Calculations on monoclinic TaTe2 (space group C2/m) with PET-MAD-S 1.6 (machine-learned potential) (remark: doubtful: it includes the strain energy of another functional's geometry) yield a heat of formation of -0.42 eV per atom.

Calculations on the (100) surface of beta-Ga2O3 (space group C2/m) (18.2 Å film) with PBE+D4 yield a conduction band minimum below the vacuum level of 5.16 eV. Experiment gives it an electron affinity of 4 eV (single crystal, (100) face, photoemission spectroscopy).